Computed values

| Crystal | Symmetry | Theory | Result | experiment |
|---|---|---|---|---|
| ZnFe3O2(PO4)2 | P21/m | r²SCAN+U | atomic volume 11.1 Å^3/atom | - |
| BeCO3 | Aem2 | r²SCAN0 | theoretical band gap E_g 9.20 eV | - |
| tetragonal Sc2PtHgSn2 | P-4m2 | HSE06 | atomic volume 22.8 Å^3/atom | - |
| tetragonal RbNa5O4 | P4/nmm | a learned potential, on a structure that the potential relaxed and DFT didn't | mean atomic volume of the structure optimised with a machine-learned potential and not with DFT 14.97 Å^3/atom; MLFF formation energy E_form of the MLFF-optimised structure without DFT re-optimisation -1.309 eV atom⁻¹; MLIP energy above competing phases (MLIP-relaxed structure, no DFT relaxation) 39 meV per atom | - |
| WNi3 | P63/mmc | r2SCAN | ΔH_f 0.01 eV atom⁻¹ | - |
| NaMnInS3 | P21 | r2SCAN | net moment per magnetic atom from an unconstrained noncollinear calculation 0.00 Bohr magnetons | - |
| hexagonal Li3CuTiS4 | P6_3mc | HSE06 | theoretical smallest direct gap 2.42 eV | - |
| cubic MgCu2Ga | Fm-3m | PBE | ΔH_f -0.14 eV atom⁻¹ | - |
| tetragonal Mn8Al9Si7 | P4mm | r2SCAN | ΔH_f -0.29 eV atom⁻¹ | - |
| tetragonal Mn6Ir2N | P4/mmm | r2SCAN | ΔH_f -0.42 eV atom⁻¹ | - |
| monoclinic NbVCl4F2 | C2/m | r²SCAN+U | theoretical smallest direct gap 0.99 eV | - |
| orthorhombic Sc2Ni2Pb | Cmmm | r2SCAN | G-modulus 30 GPa; modulus of elasticity 81 GPa | - |
| Bi2Ge2Sb2Te5 | R-3m | PBE | calculated density 6.83 g/cm³; E_compound − E_competing phases 23 meV per atom; cohesive energy per atom 2.85 eV atom⁻¹; N(E_F) 0.018 per eV per atom | - |
| Gd5Mn2O12 | C2/m | PBE | maximum local magnetic moment 6.80 Bohr magnetons; spontaneous magnetization 1.20 T; magnitude of the spin polarisation of the Fermi-level density of states 100 % | - |
| lacunar spinel GaNb4Se8 | - | PBE | theoretical band gap E_g 0.00 eV | band gap = 0.12 eV (cubic lacunar spinel (high-temperature phase), single crystal, four-probe dc resistivity) |
| orthorhombic YSI | Pmmn | HSE06 | theoretical band gap E_g 3.52 eV | - |
| hcp TcH | - | r2SCAN | calculated density 10.31 g/cm³; E_compound − E_competing phases -6 meV per atom; cohesive energy per atom 4.37 eV atom⁻¹; N(E_F) 0.33 per eV per atom | - |
| monoclinic CoVO2(OH)2 | P2_1 | r²SCAN+rVV10 | magnetization M 0.00 μ_B/atom | - |
| Mg3SbAs | C2/c | r²SCAN+rVV10 | ΔH_f -0.60 eV atom⁻¹ | - |
| monoclinic Si | P2/m | PBEsol, Reuss's bound at 300 K | Reuss-averaged bulk modulus at 300 K (PBEsol) 71 GPa | Si (diamond cubic, Fd-3m): bulk modulus = 97.6 GPa (single crystal, 300 K, picosecond acoustics phonon imaging in DAC) |
| rhombohedral Li4BaTe3 | R-3m | PBE | atomic volume 28.4 Å^3/atom | - |
| rhombohedral Ba2PCl | R-3m | PBE | theoretical band gap E_g 1.28 eV | - |
| NaBa2IO6 | Fm-3m | r2SCAN | theoretical smallest direct gap 3.26 eV | - |
| PbS | Cmcm | r2SCAN | atomic volume 26.7 Å^3/atom | PbS (Fm-3m): volume = 26.06 Å³/atom (250 K, diffraction) |